Calculated properties

PBEsol run on Ni7Ta (Fm-3m) (remark: doubtful) finished: net magnetic moment μ = 0.07 Bohr magnetons per atom
PBEsol run on CHf3N2Zr (R3m) finished: average volume per atom = 13.4 Å³ per atom
PBEsol run on CsS3Br (R3m) finished: ρ_calc = 3.150 g/cm³, mean nearest-neighbour distance = 2.572 Å, unit cell dimension a = 7.334 Å, cell length c = 10.49 Å, mean distance between the bromine site and the 3 closest atoms = 3.019 Å
r2SCAN run on MgLaNi2Ga2 (P-3m1), +2.4% biaxial strain in the (0001) plane (remark: doubtful) finished: total energy per atom referenced to zero strain = 12.29 meV/atom
PET-MAD-S 1.6 (machine-learned potential) run on γ''-NbNi3 finished: average volume per atom = 12.0 Å³ per atom [lab value: volume 12.14 Å³/atom (diffraction)]
EAM (force field) run on Al2Ni3PdZr2 (P3m1) finished: second-order elastic constant C44 = 29.27 GPa, νH = 0.419, longitudinal wave velocity of the polycrystalline aggregate = 4.603 km/s, speed of sound (shear waves, polycrystal) = 1.715 km/s, θD from elastic constants = 229.0 K
HSE06+D3 run on α-krypton difluoride (I4/mmm), P = 2 GPa finished: average volume per atom = 17.3 Å³ per atom
PBEsol run on ordered Hf1.5Ti0.5Ru (Amm2) finished: average volume per atom = 17.3 Å³ per atom